Simulation summary

We ran r²SCAN on hexagonal Cu2GaLa (space group P63/mmc, No. 194) and found that its computed bandgap energy is 0.00 eV.

When hexagonal AsBa3P2 (space group P-62m, No. 189) is calculated with r2SCAN+rVV10, the computed bandgap energy is 0.81 eV.

When trigonal Cs2I6LiSc (space group P-3m1, No. 164) is calculated with HSE06, the computed bandgap energy is 3.27 eV.

We ran HSE06 on C8H14N4OS (space group P-1) and found that its computed bandgap energy is 4.02 eV.

When BaAuGa (space group P213) is calculated with r²SCAN, the computed bandgap energy is 0.00 eV.

When Cu2HfTe3 (space group P21/m) is calculated with HSE06, the computed bandgap energy is 0.48 eV.

When trigonal Cr2NaO8Tl3 (space group P-3m1, No. 164) is calculated with HSE06, the computed bandgap energy is 3.32 eV.

We ran HSE06 on monoclinic AgAlO6Si2 (space group C2/c, No. 15) and found that its computed bandgap energy is 4.18 eV.

When monoclinic S4ScSiTl (space group P21/m, No. 11) is calculated with HSE06, the computed bandgap energy is 2.94 eV.

We ran r²SCAN on orthorhombic Bi2CaO8Sn (space group Cmmm, No. 65) and found that its computed bandgap energy is 0.07 eV.

When orthorhombic SSeSn (space group Pmn21, No. 31) is calculated with HSE06, the computed bandgap energy is 1.32 eV. Experiment gives SSeSn (alloy, P-3m1) a band gap of 1.59 eV (nanostructure, diffuse reflectance).

We ran HSE06 on Rb2PbTh2Te6 (space group C2/m) and found that its computed bandgap energy is 2.47 eV.

When HfS2 (space group R-3m) is calculated with HSE06, the computed bandgap energy is 1.81 eV. Measurements on HfS2 (1T octahedral layered, P-3m1) find a band gap of 1.96 eV.

We ran r2SCAN+rVV10 on orthorhombic Br5CdLiTl2 (space group Cmc21, No. 36) and found that its computed bandgap energy is 2.72 eV.

When La2HgOsO8 (space group C2/m) is calculated with r²SCAN, the computed bandgap energy is 1.15 eV.

We ran r2SCAN+rVV10 on orthorhombic Al2Bi2Y5 (space group Cmce, No. 64) and found that its computed bandgap energy is 0.00 eV.

When orthorhombic AlF5Sr (space group P212121, No. 19) is calculated with HSE06, the computed bandgap energy is 9.82 eV.

We ran HSE06 on monoclinic AgO10P2V2 (space group P21/c, No. 14) and found that its computed bandgap energy is 2.06 eV.

When Gd7RuI12 (space group R-3) is calculated with HSE06, the computed bandgap energy is 0.48 eV.

We ran r²SCAN on MgTiNb (space group P4/nmm) and found that its computed bandgap energy is 0.00 eV.

When monoclinic CoNaO6WY (space group P21, No. 4) is calculated with HSE06, the computed bandgap energy is 3.70 eV.

When triclinic NiRb2S4Ti (space group P-1, No. 2) is calculated with HSE06, the computed bandgap energy is 2.54 eV.

We ran HSE06 on trigonal O6SbTiTl (space group P312, No. 149) and found that its computed bandgap energy is 2.98 eV.

When YbBO2(OH) (space group P21/c) is calculated with r²SCAN, the computed bandgap energy is 0.00 eV.